Cu2GaBTe4 (space group I-4) by revPBE+D3(BJ) (remark: doubtful) → electron effective mass 0.21 electron masses
trigonal ordered GaTe0.25Se0.75 (space group P3m1, trigonal), -1.2% [11-20] uniaxial strain by PBE+D3(BJ) → mean transverse strain 0.261 %
tetragonal FeMn2Ni (space group P4/mmm, tetragonal) by MEAM (force field) → volume 12 Å³ per atom
hexagonal CsLuS2 (space group P6_3/mmc, hexagonal), -3% (0001) biaxial strain by PBEsol → volume 26 Å³ per atom
tetragonal CaHf2O6Sr (space group I-42m, tetragonal), -1.2% (001) biaxial strain by r²SCAN (remark: doubtful) → hole mass (harmonic mean over directions) 0.865 m_e
orthorhombic AsBrInTl (space group Fmmm, orthorhombic) by LDA → formation energy -0.4 eV per atom
rhombohedral HfO6PbZn2 (space group R3, rhombohedral) by SevenNet-l3i5+D3(BJ) (machine-learned potential) → elastic constant C44 50.67 GPa, Poisson's ratio (Hill average) 0.336, longitudinal speed of sound in a polycrystal 5.211 km/s, transverse speed of sound in a polycrystal 2.590 km/s, elastic Debye temperature 377.1 K
hexagonal ordered W0.5Mo0.5N (space group P6_3/mmc, hexagonal), +1.6% (0001) biaxial strain by PBEsol → strain normal to the (0001) plane -0.950 %
TiRuNbN3 (space group P3m1) by PBE → formation energy -0.7 eV per atom
ferberite (FeO4W), +2% [001] uniaxial strain by PET-OMat-S (machine-learned potential) → energy relative to the unstrained cell 2.594 meV/atom, uniaxial stress, positive in tension 3.516 GPa
monoclinic AlGaO3 (space group P2_1, monoclinic) by PBEsol → calculated band gap 3.3 eV; vs observed: AlGaO3 (alloy, R-3c): band gap 6.45 eV (film, XPS energy-loss onset)
tetragonal ordered Mg0.25Zn0.75O (space group P-4m2, tetragonal), +3% [110] uniaxial strain by PBEsol → calculated band gap 1.1 eV; vs observed: Mg0.25Zn0.75O (alloy, P63mc): band gap 3.83 eV (film, optical absorption)
zinc-blende SiGe (space group F-43m), +1% uniaxial strain along [111] by PBEsol → hole mass (harmonic mean over directions) 0.143 m_e, energy relative to the unstrained cell 1.070 meV/atom, uniaxial stress, positive in tension 1.592 GPa
orthorhombic InS (space group Pnnm, orthorhombic), relaxed from P21/c by PBE (remark: doubtful: it includes the strain energy of another functional's geometry) → formation energy -0.5 eV per atom; vs observed: formation enthalpy -138.1 kJ/mol (298.15 K)
monoclinic N3Nb5V (space group Cm, monoclinic) by RPBE → density of states within about 0.2 eV of the Fermi level 0.452 states/eV per atom
SeTeW, freestanding sheet by LDA (remark: doubtful) → ionization energy 4.7 eV
rhombohedral GaIn2O6Sc (space group R3, rhombohedral) by PBE → volume 12 Å³ per atom
La3ScO6 (space group Cm), on the lattice of La3YO6 by PBEsol (remark: doubtful) → hole mass (harmonic mean over directions) 3.284 m_e
cubic ordered Sn0.5Ge0.5 (space group F-43m, cubic) by GFN1-xTB (tight binding) → transverse speed of sound in a polycrystal 2.009 km/s, elastic Debye temperature 220.5 K
AlBNAs (space group R3m) by PBEsol → formation energy -0.6 eV per atom
orthorhombic Co3Pd2RuSi3 (space group Amm2, orthorhombic) by MACE-MPA-0 (machine-learned potential) → formation energy -0.5 eV per atom
AgCl6Cs2Sb double perovskite (space group Fm-3m, cubic), +2% (110) biaxial strain by PBEsol → calculated smallest direct gap 2.174 eV
NiO, freestanding sheet by LDA → density of states within about 0.2 eV of the Fermi level 0.962 states/eV per atom, spin polarisation near the Fermi level -26.91 %, largest spin moment on one atom 0.717 μB
monoclinic ordered Ge0.75Si0.25O2 (space group C2, monoclinic), -1% (001) biaxial strain by HSE06@PBE → calculated band gap 5.8 eV
monoclinic Ge2Pb2Se3Te3 (space group Cm, monoclinic), +1.5% [010] uniaxial strain by PBE → density of states within about 0.2 eV of the Fermi level 0.480 states/eV per atom
α-quartz O2Si, +1.5% [1-100] uniaxial strain by PBEsol → calculated band gap 5.7 eV; vs observed: unstrained O2Si (quartz, P3121): band gap 9.0 eV (approximate)
CsTlSnF6 (space group P3m1) by PBE (remark: doubtful) → hole mass (harmonic mean over directions) 3.124 m_e
orthorhombic Bi3GaIn3Sb (space group Pmm2, orthorhombic), +0.5% [100] uniaxial strain by PBEsol → energy relative to the unstrained cell 0.119 meV/atom, uniaxial stress, positive in tension 0.211 GPa
tetragonal Ba2O6TiZr (space group P4mm, tetragonal), -2% (001) biaxial strain by PET-OMAD-S (machine-learned potential) → energy relative to the unstrained cell 11.47 meV/atom, mean in-plane stress, positive in tension -6.831 GPa
CaMn4O8 (space group R-3m), +1% biaxial strain in the (0001) plane by PBEsol → strain normal to the (0001) plane -0.691 %
C (space group Fd-3m), -3% biaxial strain in the (001) plane by MEAM (force field) → volume 5 Å³ per atom; vs observed: unstrained C (Fd-3m): volume 5.67 Å³/atom (diffraction)
MoReS2Se2 (space group Cm) by LDA (remark: doubtful: it includes the strain energy of another functional's geometry) → formation energy -0.6 eV per atom